Simulation summary

| compound | space group | system | method | remark | result | observed |
|---|---|---|---|---|---|---|
| Ge5S2Se3 | I4/mmm | - | r²SCAN | - | E_form -0.14 eV per atom | - |
| pyrite-type platinum diantimonide | - | ε_biax = -0.75% in the (001) plane | SevenNet-0 (machine-learned potential) | without LO-TO splitting | highest phonon wavenumber at q = 0 (without LO–TO splitting) 162 cm-1 | unstrained PtSb2 (Pa-3): highest zone-centre phonon 202 cm⁻¹ (single crystal, 295 K, far-infrared reflectivity) |
| aluminium monoxide | No. 44 | - | HSE | - | computed VBM–CBM gap 3.08 eV | - |
| Pt2SrYZn | No. 22 | - | HSE | - | computed VBM–CBM gap 0.00 eV | - |
| HgSeTeZn | No. 160 | - | PBE0 | - | mean atomic volume 29.0 Å3/atom | - |
| CuLi2RbS2 | No. 139 | - | GGA-PBEsol | - | directionally averaged hole effective mass (harmonic mean) 1.104 m_0; elastic stiffness coefficient c11 51.35 GPa; elastic stiffness coefficient c12 14.04 GPa; elastic stiffness coefficient c13 24.88 GPa; elastic stiffness coefficient c33 58.89 GPa | - |
| BCNb2 | No. 38 | lattice fixed to that of V2BC | GGA-PBEsol | without LO-TO splitting | highest phonon wavenumber at q = 0 (without LO–TO splitting) 821 cm-1 | - |
| CsCd4Bi3 | P4/mmm | - | PET-MAD-S 1.6 (machine-learned potential) | - | E_form -0.22 eV per atom | - |
| Pb2TeCl2 | C2/m | - | DFT-LDA | - | highest Gamma-point phonon wavenumber of the calculated cell 182.6 cm-1 | - |
| Pt6InSi | P4/mmm | - | HSE | - | density of states within about 0.2 eV of the Fermi energy 0.380 states/eV per atom; G_Hill 62.62 GPa; Young's modulus E in the Hill approximation 172.6 GPa; elastic stiffness coefficient c11 286.6 GPa; elastic stiffness coefficient c12 221.6 GPa; elastic stiffness coefficient c13 198.6 GPa | - |
| TiPtIn | P63/mmc | - | r²SCAN | - | phonon resistivity ρph perpendicular to c at room temperature 51.82 uOhm cm; phonon-limited resistivity along the c axis at room temperature 16.13 uOhm cm; dimensionless electron–phonon coupling λel-ph 0.554; electron mean free path λ (300 K) 4.026 nm | - |
| tetragonal yttrium dicarbide | - | +2% biaxial strain in (001), no Poisson relaxation | PET-OMat-S (machine-learned potential) | - | E_strain 8.133 meV per atom; avg. in-plane stress (+ = tension) 4.478 GPa | - |
| OTiZr3 | No. 221 | - | r²SCAN | - | lattice constant a 4.478 angstrom; ρ 6.242 g/cc; mean nearest-neighbour distance 2.425 angstrom | - |
| LaSi2Y | No. 38 | - | TM | - | density of states within about 0.2 eV of the Fermi energy 0.720 states/eV per atom; Fermi-surface average of vF 3.023 10⁵ m/s | - |
| Cl4Cs2O2Ru | No. 139 | - | r²SCAN | - | mean atomic volume 29.3 Å3/atom | - |
| As5GaIn4 | No. 44 | - | SevenNet-l3i5 (machine-learned potential) | - | lowest optical phonon frequency at Γ (imaginary shown as negative) 46.55 cm-1 | - |
| rutile vanadium dioxide | - | ε_biax = +1.5% in the (110) plane | HSE | doubtful: the result may have an error that comes from the set-up or the analysis; without LO-TO splitting | highest phonon wavenumber at q = 0 (without LO–TO splitting) 774 cm-1 | unstrained VO2 (low-temperature phase, P21/c): highest zone-centre phonon 710 cm⁻¹ (infrared-active, E perpendicular to a_m, infrared spectroscopy) |
| Cu2Mo | No. 139 | - | SevenNet-0 (machine-learned potential) | - | lowest optical phonon frequency at Γ (imaginary shown as negative) 114.1 cm-1 | - |
| MgIn2Se4 | Fd-3m | - | AM05 | - | mean atomic volume 25.9 Å3/atom | - |
| Cd2HfO6Sn | No. 146 | +3% biaxial strain in (0001), no Poisson relaxation | r²SCAN | - | static dielectric constant 24.5 | - |
| CdHg2S3 | No. 156 | - | GGA-PBEsol | doubtful | average lattice thermal conductivity at room temperature 1.678 W/m-K; κL perpendicular to c at room temperature 1.797 W/m-K; lattice thermal conductivity (κxx + κyy + κzz)/3 at room temperature with one isotope per element 1.692 W/m-K | - |
| Ga2HfTi3 | No. 164 | - | GGA-PBEsol | - | elastic stiffness coefficient c33 216.7 GPa; elastic stiffness coefficient c44 72.18 GPa; Poisson's ratio (Hill) 0.273; longitudinal acoustic velocity (polycrystalline average) 5.313 km s⁻¹; transverse elastic wave velocity in the polycrystal 2.968 km s⁻¹; elastic-constant Debye temperature TD 387.6 K | - |
| Zr3C | Immm | - | SevenNet-0 (machine-learned potential) | - | incompressibility 89 GPa | - |
| Hf2Mg3Ru | No. 123 | - | optB88-vdW | doubtful: it includes the strain energy of another functional's geometry | E_form -0.16 eV per atom | - |